DFT results

DFT (PBE) gives Hf3Al3C5 (P63/mmc) ((0001) in-plane biaxial strain of +1%, no out-of-plane cell relaxation) (remark: doubtful) an E(ε) − E(0) of 3.956 meV per atom. LAK predicts that YSc2AlN4 (Pm) has an effective mass of electrons of 0.73 m₀. PET-OMAD-S (machine-learned potential) gives Li2PtGa (F-43m) a formation energy per atom of -0.64 eV/atom. DFT (PBE) gives a 2D sheet of MoSTe an average nearest-neighbour interatomic distance of 2.534 angstrom, a height difference Δz between the highest and lowest atoms of 3.380 angstrom, an a-axis lattice constant of 3.369 angstrom and an average Mo-site bond length (6 nearest neighbors) of 2.582 angstrom. SevenNet-0 (machine-learned potential) predicts that PtNiCo3 (P3m1) has a bulk modulus of 180 GPa. PET-OMat-S (machine-learned potential) predicts that Ta2Nb3VN6 (P3m1) (P3m1 order with 0% unlike pairs) has a ΔE relative to the P3m1 ordered structure (10% unlike pairs) of 2.693 meV per atom. Experimentally, V (Im-3m) has a = 3.02 Å (diffraction) and a density of 6.11 g/cm³ (bcc). DFT (PBE) predicts that V (Im-3m) has an a-axis lattice constant of 2.997 angstrom, a theoretical density of 6.286 g/cm^3 and an average nearest-neighbour interatomic distance of 2.595 angstrom. r2SCAN meta-GGA predicts that ScAl3C3 (P63/mmc) (+0.5% strain applied along the [0001] axis) has a lowest zone-center optical phonon frequency (negative if imaginary) of 62.02 1/cm. PET-MAD-S 1.6 (machine-learned potential) predicts that Ca4AsNbS8 (C2/m) has a lowest zone-center optical phonon frequency (negative if imaginary) of -167.4 1/cm. In experiments on HfN (Fm-3m), the bulk modulus is 260 GPa. r2SCAN meta-GGA predicts that rocksalt HfN (Fm-3m) has a bulk modulus of 292 GPa. PET-OMat-S (machine-learned potential) predicts that GeSi5 (I-4m2) has a bulk modulus of 83 GPa. In experiments on NiS (R3m), the volume is 13.96 Å³/atom (diffraction). DFT (PBE) gives NiS (P42/m) a V/N of 14.7 Å3/atom. MACE-MPA-0 (machine-learned potential) gives SbMoN (P4/nmm) a V/N of 17.3 Å3/atom. SCAN predicts that CrAlB3 (Cm) ((001) biaxial strain, ε = -3%) (remark: doubtful) has an electronic density of states near the Fermi level (within about 0.2 eV) of 0.151 states/eV per atom. DFT (PBE) gives a sheet of GeSe (+0.8% biaxial strain in its plane) an electron affinity (EA) of 3.43 eV. DFT (PBE) gives InAl (Cmmm) an electronic density of states near the Fermi level (within about 0.2 eV) of 0.465 states/eV per atom and an average electron speed at the Fermi level of 14.47 10⁵ m/s. r2SCAN meta-GGA predicts that CdSn4S2Te3 (I4mm) has a theoretical density of 5.913 g/cm^3, an average nearest-neighbour interatomic distance of 2.857 angstrom, an a-axis lattice constant of 4.305 angstrom, a unit-cell parameter c of 31.34 angstrom and an average Cd-site bond length (5 nearest neighbors) of 3.013 angstrom. DFT-LDA gives Hg2SeTe (R-3m) a V/N of 23.7 Å3/atom. HSE06@PBE gives Ruddlesden-Popper Sr2HfO4 (I4/mmm) a calculated direct band gap of 5.662 eV. When BPO4 (P3121) is measured, the volume is 9.48 Å³/atom (diffraction). DFT (PBEsol) predicts that BPO4 (C2) has a V/N of 10.4 Å3/atom. DFT (PBE) gives NbAlBi (Cc) (same cell size and shape as NbGaBi) an electronic density of states near the Fermi level (within about 0.4 eV) of 0.601 states/eV per atom. DFT (PBE) predicts that Lu2CoAl8 (P4/mmm) (+0.75% shear strain between [100] and [001]) has a calculated bandgap of 0.00 eV. DFT (PBE) gives SrCuOS (Pmmm) a V/N of 18.5 Å3/atom. Experiment gives CaC2 (P-1) a volume of 16.32 Å³/atom (diffraction). PET-OMAD-S+D3(BJ) (machine-learned potential) gives CaC2-II (C2/c) a V/N of 15.1 Å3/atom.